Computed values

crystal & space group & case & functional & remark & highest Γ-point phonon frequency [1/cm] & expt. \\
\hline
tetragonal ZrHfS$_4$ & No. 115 & - & PET-OMAD-S (machine-learned potential) & without LO-TO splitting & 373 & - \\
trigonal AlIn$_5$P$_4$As$_2$ & No. 156 & - & MACE-MPA-0 (machine-learned potential) & without LO-TO splitting & 398 & - \\
tetragonal GaLi$_2$PTe & No. 123 & - & GGA-PBEsol & without LO-TO splitting & 422 & - \\
CuPt-ordered Ga$_2$PAs & - & -1% equibiaxial strain in (0001) & GFN1-xTB (tight binding) & without LO-TO splitting & 305 & - \\
PtPdSe$_2$S$_2$ & - & two-dimensional crystal, uniaxially strained by +1.5% along a shortest lattice vector & GGA-PBEsol & without LO-TO splitting & 420 & - \\
TaAl & P4/mmm & +1% uniaxial strain along [001] & PET-OMat-S (machine-learned potential) & without LO-TO splitting & 287 & - \\
orthorhombic tridymite (SiO$_2$) & No. 20 & uniaxial strain ∥ [100]: +1.6%, transverse dimensions constant & SevenNet-l3i5+D3(BJ) (machine-learned potential) & without LO-TO splitting & 1222 & unstrained SiO2 (P42/mnm): highest zone-centre phonon 966.2 cm⁻¹ (Raman) \\
Fe3Sn & Fm-3m & - & PET-OMat-S (machine-learned potential) & without LO-TO splitting & 241 & - \\
wolframite-type MgWO4 & P2/c & +1.6% biaxial strain in the (100) plane, other dimensions held & GGA-PBEsol & without LO-TO splitting & 883 & unstrained MgWO4 (wolframite, P2/c): highest zone-centre phonon 916.8 cm⁻¹ (298 K, highest Raman-active mode, Ag; infrared modes not listed, Raman spectroscopy) \\
cubic Al$_4$SbAs$_3$ & No. 215 & - & GGA-PBEsol & without LO-TO splitting & 382 & - \\
cubic BaTiO3 & Pm-3m & - & GGA-PBEsol & without LO-TO splitting & 464 & BaTiO3 (P4mm): highest zone-centre phonon 515 cm⁻¹ (single crystal, Raman) \\
monoclinic HfSSe & No. 10 & -3% equibiaxial strain in (100) & MACE-MPA-0+D3(BJ) (machine-learned potential) & without LO-TO splitting & 319 & - \\
tetragonal Ag$_3$Pd & No. 139 & - & GGA-PBE & without LO-TO splitting & 174 & - \\
tetragonal SiGe$_3$ & No. 115 & +2.4% equibiaxial strain in (001) & GGA-PBE & without LO-TO splitting & 367 & - \\
Ti2N2O & I4/mmm & - & r²SCAN & without LO-TO splitting & 782 & - \\
cubic Co$_4$MoTa & No. 216 & - & EAM (force field) & without LO-TO splitting & 425 & - \\
trigonal Zn$_2$SSe & No. 156 & - & DFT-LDA & without LO-TO splitting & 322 & - \\
tetragonal IrCaBaO$_4$ & No. 107 & - & MACE-MPA-0 (machine-learned potential) & without LO-TO splitting & 610 & - \\
HfGeSiN4 & Pm & - & MACE-MPA-0 (machine-learned potential) & without LO-TO splitting & 844 & - \\
InAlP2 & P-4m2 & +1.6% biaxial strain in the (001) plane & GFN1-xTB (tight binding) & without LO-TO splitting & 355 & - \\
hexagonal Co$_6$WTa & No. 187 & - & SevenNet-l3i5 (machine-learned potential) & without LO-TO splitting & 287 & - \\
monoclinic LiBSe$_2$ & No. 8 & - & PET-OMat-S (machine-learned potential) & without LO-TO splitting & 811 & - \\
TiO$_2$-II & - & uniaxially strained by -1.5% along [001] & GFN1-xTB (tight binding) & without LO-TO splitting & 709 & unstrained TiO2 (rutile, P42/mnm): highest zone-centre phonon 826 cm⁻¹ (Raman) \\
cubic Cu$_2$Ni & No. 225 & - & DFT-LDA & without LO-TO splitting & 282 & - \\